## Ag5PaS5 (C2/m)
DFT (r2SCAN) results
V/N: 20.5 Å³ per atom

## MnSc2Se4 (C2/m)
DFT (r2SCAN) results
V/N: 23.1 Å³ per atom

## CsCmTe2 (P63/mmc)
r2SCAN+rVV10 results
V/N: 40.1 Å³ per atom

## Mg4Pd15Cu (P4/mmm)
DFT (r2SCAN) results
V/N: 15.0 Å³ per atom

## Mn2PtAu6 (C2/m)
DFT (r2SCAN) results
V/N: 16.7 Å³ per atom

## La2NHTe (I-4m2)
DFT (r2SCAN) results
V/N: 22.0 Å³ per atom

## Ag3AuSn6 (P21/c)
DFT (r2SCAN) results
V/N: 23.7 Å³ per atom

## Ni4InSb12 (Im-3)
DFT (r2SCAN) results
V/N: 23.3 Å³ per atom

## Cu2HgGeTe2Se2 (Fmm2)
r2SCAN+rVV10 results
V/N: 25.5 Å³ per atom

## AcMgIO6 (P312)
DFT (r2SCAN) results
V/N: 14.2 Å³ per atom

## CrFeAl2 (Fm-3m)
DFT (r2SCAN) results
V/N: 12.8 Å³ per atom

## Sr8Ag (I4/mmm)
DFT (r2SCAN) results
V/N: 49.4 Å³ per atom

## Fe2(TeO3)3 (Pnma)
r2SCAN+U results
V/N: 13.3 Å³ per atom

## AuVS2 (R-3m)
DFT (r2SCAN) results
V/N: 18.9 Å³ per atom
lab value: AuVS2 (P63/mmc): volume = 16.49 Å³/atom (diffraction)

## Rb2K3IrO6 (C2/m)
DFT (r2SCAN) results
V/N: 17.8 Å³ per atom

## C14H10Cl2N2 (P21/c)
r2SCAN+rVV10 results
V/N: 10.6 Å³ per atom

## Sc6As2P3Se (C2/m)
DFT (r2SCAN) results
V/N: 19.6 Å³ per atom

## Mn2Pt6B (Fm-3m)
DFT (r2SCAN) results
V/N: 14.6 Å³ per atom

## K2MgHfTe4 (P2/m)
r2SCAN+rVV10 results
V/N: 31.9 Å³ per atom

## AgCdAsTe3 (Cc)
r2SCAN+rVV10 results
V/N: 29.4 Å³ per atom

## La4Bi2PSe (P2/m)
r2SCAN+rVV10 results
V/N: 31.9 Å³ per atom

## CsPtHCl6 (P1)
r2SCAN+rVV10 results
V/N: 27.1 Å³ per atom

## Li3Fe(CO3)(PO4) (P21/m)
r2SCAN+U results
V/N: 10.2 Å³ per atom

## EuMoON2 (P1)
DFT (r2SCAN) results
V/N: 12.5 Å³ per atom